Crystal, Space group, System, lab value, Functional, Result
NaInO2, R-3m, -, -, r2SCAN, K0 105 GPa
Mg2MnN2, Immm, -, -, r2SCAN+rVV10, calculated density 3.88 g/cm^3; signed distance to the hull of all other phases (positive above) 29 meV/atom; crystal binding energy relative to isolated atoms 4.18 eV per atom
Zr2ON2, Fddd, (1 0 0) face, -, r2SCAN, surface formation energy 0.99 J m⁻²
AcMo6S8, R-3, -, -, r2SCAN, magnetic moment 0.00 μ_B/atom
Cu2Zn5BeAl2Se4S6, C222, As on Se's site, -, "the study of a defect (r2SCAN, along one configuration coordinate)", width of the acceptor-related luminescence band at room temperature 0.30 eV; HR factor of the defect 8.7
AuGaAl, F-43m, -, -, r2SCAN, K0 110 GPa
Ti12GeW2O32, Fmmm, -, -, r2SCAN+rVV10, shear elastic modulus 104 GPa; E 268 GPa
TaW3, Immm, -, -, r2SCAN, K0 290 GPa
In7AsP6, Cmc21, H at an interstitial site, -, "the study of a defect (r2SCAN+rVV10, against HSE06's band edges)", "defect formation energy E_f (EF at midgap, most favorable chemical potentials) 1.71 eV"
FeCrWO6, P42nm, -, -, r2SCAN+U, calculated density 6.77 g/cm^3; signed distance to the hull of all other phases (positive above) 5 meV/atom
Co2TcO4(OH)3, P-3, -, -, r2SCAN+U+rVV10, V/N 12.0 Å3/atom
CsRb2Bi2ScO6, P-3m1, -, -, r2SCAN, V/N 20.6 Å3/atom
Cd3Be12PoTe14, Imm2, -, -, r2SCAN, formation energy -0.43 eV per atom
MgIrGe, Pnma, -, -, r2SCAN, calculated density 9.81 g/cm^3; signed distance to the hull of all other phases (positive above) -45 meV/atom; crystal binding energy relative to isolated atoms 4.77 eV per atom; density of states at the Fermi energy 0.36 per eV per atom
FeB4, Pnnm, -, "bulk modulus 252 GPa (orthorhombic Pnnm, 300 K, single crystal X-ray diffraction in diamond anvil cell)", r2SCAN, K0 283 GPa
Li8Cd4InSn2SbTe16, P-4, -, -, r2SCAN+rVV10, formation energy -0.62 eV per atom